First-principles data

1. Li2AuAgZn2 (space group P-6m2): SevenNet-l3i5 (machine-learned potential) average volume per atom 16.2 Å3/atom
2. ZrSnO4 (space group Cmmm): rigid-ion Morse (force field) Hill shear modulus 115.8 GPa, polycrystalline Young's modulus (Hill) 298.8 GPa
3. Cu2CdSnO4 (space group P-3m1), -2% uniaxial strain along [1-100]: SevenNet-l3i5 (machine-learned potential) E_strain 1.506 meV per atom, uniaxial stress σ (positive in tension) -1.570 GPa
4. S (space group P3121): PBE+D3(BJ) directional harmonic mean hole mass ⟨1/mh*⟩⁻¹ 0.812 m_e, Hill shear modulus 9.32 GPa, polycrystalline Young's modulus (Hill) 23.46 GPa, C11 14.05 GPa, C12 5.02 GPa [measured: S (Fddd): Young's modulus = 19.5 GPa; S (orthorhombic, Fddd): shear modulus = 5.3 GPa (single crystal, 298 K, isotropic aggregate value)]
5. ordered Hg0.5Zn0.5Te (space group P3m1), on the lattice of CdZnTe2: WC theoretical electronic band gap 0.00 eV
6. SnSi5C6 (space group P3m1): GFN1-xTB (tight binding) me* 0.84 m_e
7. Mn2FePtNi4 (space group Pmm2), -1.5% biaxial strain in the (010) plane: PBEsol theoretical electronic band gap 0.00 eV
8. CrVCl6 (space group R3): rev-vdW-DF2 average volume per atom 21.8 Å3/atom
9. Sr2PbTiO6 (space group P4/mmm): PBEsol formation enthalpy -2.40 eV/atom
10. CoAl2 (space group Cmmm), at 15 GPa: LDA average volume per atom 11.3 Å3/atom
11. CuSnO2 (space group P4mm): r²SCAN+rVV10 average volume per atom 15.9 Å3/atom
12. MgPb2TeO6 (space group I4/mmm): PET-OMat-S (machine-learned potential) average volume per atom 13.2 Å3/atom [measured: MgPb2TeO6 (Fm-3m): volume = 12.72 Å³/atom (diffraction)]
13. cubic GeTe (space group Fm-3m): PBE theoretical electronic band gap 0.38 eV [measured: GeTe (R3m): optical gap = 0.8 eV (crystalline, approximate absorption edge, probably Burstein-shifted above the true gap)]
14. Sn2GeC (space group Pmm2): MS2 near-Fermi-level density of states (DOS, window half-width ≈ 0.2 eV) 0.277 states/eV per atom, ⟨vF⟩ 7.845 10⁵ m/s
15. Zr3Si3N8 (space group P-6): PET-MAD-S 1.6+D3(BJ) (machine-learned potential) (remark: without LO-TO splitting) highest optical phonon frequency at Γ 995 cm⁻¹
16. Sr3RuMnO7 (space group I4mm): r2SCAN maximum site-projected spin moment 3.190 Bohr magnetons
17. Ba2InTaO6 (space group P4/mmm): WC (remark: doubtful: it includes the strain energy of another functional's geometry) formation enthalpy -2.79 eV/atom
18. ordered Hf0.5Zr0.5VSi2 (space group Pmmm): optB86b-vdW (remark: doubtful: it includes the strain energy of another functional's geometry) formation enthalpy -0.34 eV/atom
19. CoCu2Al (space group P2/m): LDA (remark: doubtful: it includes the strain energy of another functional's geometry) formation enthalpy -0.15 eV/atom
20. ordered Ge0.5Si0.5N (space group R3m), +1% biaxial strain in the (0001) plane: PBE+D3(BJ) lattice constant a 2.974 Å, cell parameter along the c axis 21.01 Å, density 3.984 g/cm³, average nearest-neighbour interatomic distance 1.827 Å, distance from germanium to the closest atom in its first coordination shell 2.021 Å, maximum distance from Ge to its first-shell neighbors 2.021 Å
21. HfGeSi2O8 (space group Pmmm): PBE theoretical smallest direct gap 1.928 eV
22. ordered SrZr0.5Ti0.5O3 (space group P4/mmm), at 10 GPa: PBEsol (remark: doubtful) directional harmonic mean hole mass ⟨1/mh*⟩⁻¹ 1.249 m_e
23. MnSnTa2O8 (space group C2/m), spins alternating (010) planes: vdW-DF-cx theoretical electronic band gap 0.81 eV
24. ordered SnS1.25Se0.75, nanosheet, +2.4% biaxial strain in its plane: HSE06@PBE (remark: doubtful) electron affinity χ 5.02 eV
25. ordered Sr0.5Ca0.5TiO3 (space group Cmcm), +1% biaxial strain in the (001) plane: PBE (remark: doubtful) me* 0.70 m_e
26. ScAlO3 (space group R3c): MACE-MPA-0 (machine-learned potential) C44 101.5 GPa, Poisson's ratio (Voigt–Reuss–Hill average) 0.260, vL (polycrystal) 8.927 km s⁻¹, transverse acoustic velocity vT in polycrystalline form 5.086 km s⁻¹, elastic-constant Debye temperature TD 780.6 K [measured: ScAlO3 (perovskite, Pnma): longitudinal speed of sound = 10.08 km/s (isotropic aggregate), transverse speed of sound = 5.72 km/s (isotropic aggregate value)]
27. AgAl (space group R-3m), -1.2% biaxial strain in the (0001) plane: PBEsol εzz (z normal to the (0001) plane) 0.828 %
28. MgZnO2 (space group P3m1): PET-OMat-S+D3(BJ) (machine-learned potential) (remark: without LO-TO splitting) highest optical phonon frequency at Γ 536 cm⁻¹
29. SrAl2HfO6 (space group Imm2), -3% uniaxial strain along [100]: SevenNet-0+D3(BJ) (machine-learned potential) average volume per atom 10.1 Å3/atom
30. Fe3IrPt3Ni (space group P2/m): PBEsol average volume per atom 13.2 Å3/atom
31. KLiTaNbO6 (space group R3): HSEsol theoretical smallest direct gap 4.151 eV
32. Pb2InNbO6 (space group Amm2), -1% biaxial strain in the (100) plane: PBE directional harmonic mean hole mass ⟨1/mh*⟩⁻¹ 0.778 m_e, E_strain 1.237 meV per atom, average in-plane stress (tensile positive) -1.102 GPa